We ran B3LYP on danburite (CaSi2B2O8) and found that its formation energy from the elements is -2.99 eV per atom. We ran revPBE+D3 on Li2ZnSnSe4 (Pc) and found that its formation energy from the elements is -0.78 eV per atom. We ran r²SCANh on cotunnite (PbCl2) (Pnma) and found that its formation energy from the elements is -1.40 eV per atom. Experimentally, it has a formation enthalpy of -359.4 kJ/mol (298 K). When skutterudite LaRu4P12 is calculated with PBE0, the formation energy from the elements is -0.88 eV per atom. We ran r²SCAN+rVV10 on nickel monoboride (Cmcm, #63) and found that its formation energy from the elements is -0.26 eV per atom. Experimentally, it has a formation enthalpy of -46 kJ/mol (quoted from thermochemical reference data). We ran HSEsol on K2ZnSn2Se6 (P4/ncc, #130) and found that its formation energy from the elements is -0.82 eV per atom. When Gd4GaSbS9 (Aea2, #41) is calculated with revPBE, the formation energy from the elements is -1.50 eV per atom. We ran r²SCAN-L on rock-salt KCl (Fm-3m) and found that its formation energy from the elements is -2.17 eV per atom. As measured, it has a formation enthalpy of -436.7 kJ/mol (298 K, Kubaschewski thermochemical tables). We ran HSE06 on BaCuSeF (P4/nmm, #129) and found that its formation energy from the elements is -2.23 eV per atom. We ran RPBE on CuN3 (I41/a) and found that its formation energy from the elements is 0.64 eV per atom. Experiment gives it a formation enthalpy of 66.7 kcal/mol, or 0.723 eV/atom (298 K, azide). When rock-salt rubidium hydride is calculated with HSEsol, the formation energy from the elements is -0.21 eV per atom. Measurements on it find a formation enthalpy of -52.3 kJ/mol (powder, tabulated standard enthalpy of formation). When half-Heusler titanium nickel tin is calculated with vdW-DF2, the formation energy from the elements is -0.41 eV per atom.